compound, space group, functional, volume per atom [Å3/atom], experimental value
Li4TlBiO6, No. 5, r2SCAN, 11, -
Sr4Zn4Ge19, No. 217, r2SCAN, 22, -
Ba2AlTaO6, No. 225, HSE06, 13, -
LiScNbAl, No. 216, r2SCAN, 18, -
Hf4ReMnIr2, R-3m, r2SCAN, 17, -
zinc-blende BN, -, r2SCAN, 6, volume 5.91 Å³/atom (diffraction)
Ca8AlV3O16, No. 2, r2SCAN+U, 12, -
YbHg2In, No. 225, r2SCAN+rVV10, 23, -
Mn2Fe, No. 139, r2SCAN, 14, -
MoSeI, F-43m, r2SCAN+rVV10, 24, -
Ti2Al2N, No. 164, r2SCAN, 14, -
La4FeAl3O12, No. 167, r2SCAN+U, 11, -